Simulation summary

revTPSS gives NbW2Si6 (C222) a density of states N(E) averaged over approximately EF ± 0.2 eV of 0.249 states/eV per atom.
PBE predicts that TiRuSi2 (P4/mmm) has a density of states N(E) averaged over approximately EF ± 0.2 eV of 0.605 states/eV per atom and a mean Fermi velocity ⟨vF⟩ of 4.395 10⁵ m/s.
PBE gives Pd5Cu2 (C2/m) (+3.6% shear strain between [100] and [010]) a mean distance to the closest neighbouring atom of 2.638 angstrom, a shortest Pd–X distance (X in the first shell) of 2.611 angstrom and a maximum first-shell bond length around palladium of 2.867 angstrom.
PBE gives CdZnTe2 (P3m1) (-2.4% biaxial strain in the (0001) plane, other dimensions held) a computed electronic band gap of 0.7 eV.
PBE gives InTaO4 (Cmmm) (-2% biaxial strain in the (100) plane) an energy difference ΔE with respect to the unstrained lattice of 14.15 meV/atom and an average in-plane stress (tensile positive) of -8.898 GPa.
LDA (VWN) predicts that GeBi2Sb2Te7 (P-3m1) has a computed smallest direct gap of 0.238 eV.
rigid-ion Morse (force field) gives rocksalt ZnO a polycrystalline longitudinal sound velocity of 6.783 km/s, a transverse sound velocity vt of the polycrystalline aggregate of 3.911 km/s and a Debye temperature from elastic constants of 620.3 K. Experimentally, ZnO (zincite, P63mc) has a longitudinal speed of sound of 6.4 km/s, a transverse speed of sound of 2.803 km/s (polycrystal, 298 K, 99% dense, ultrasonic interferometry) and a Debye temperature of 410 K (from elastic constants).
LDA gives CdHgZnTe3 (Imm2) an atomic volume of 31 A^3/atom.
PBE predicts that NbRe3 (P4/mmm) has a density of states N(E) averaged over approximately EF ± 0.2 eV of 0.877 states/eV per atom and a mean Fermi velocity ⟨vF⟩ of 5.474 10⁵ m/s.
WC predicts that Rb2CaH4 (I4/mmm) has a frequency of the lowest Γ-point optical mode (negative values denote imaginary frequencies) of 60.43 1/cm.
CHGNet 0.3.0 (machine-learned potential) gives WTiO4 (Cmmm) (+1.6% uniaxial strain along [010]) (remark: doubtful: it relaxed to a cell whose proportions differ from the given one's by over 8%) an energy difference ΔE with respect to the unstrained lattice of 1.827 meV/atom and a σ_uniaxial (tensile > 0) of 2.975 GPa.
PBEsol predicts that KGeAsF2 (P-6m2) (at 1.5 GPa) has a density of states N(E) averaged over approximately EF ± 0.2 eV of 0.359 states/eV per atom.
HSE06@PBE predicts that GaAlPAs (P3m1) (-0.5% biaxial strain in the (0001) plane) has a computed smallest direct gap of 2.059 eV.
MACE-MPA-0+D3(BJ) (machine-learned potential) predicts that Sn3SiSe8 (P-3m1) has a C44 of 7.76 GPa and an isotropic Poisson ratio (VRH) of 0.263.
PW91 gives merenskyite (PdTe2) an atomic volume of 25 A^3/atom. Experiment gives it a volume of 23.90 Å³/atom (113 K, diffraction).
HSE06 predicts that InGaAlP3 (Imm2) (on the lattice of InGaAlAs3) has a computed electronic band gap of 1.4 eV.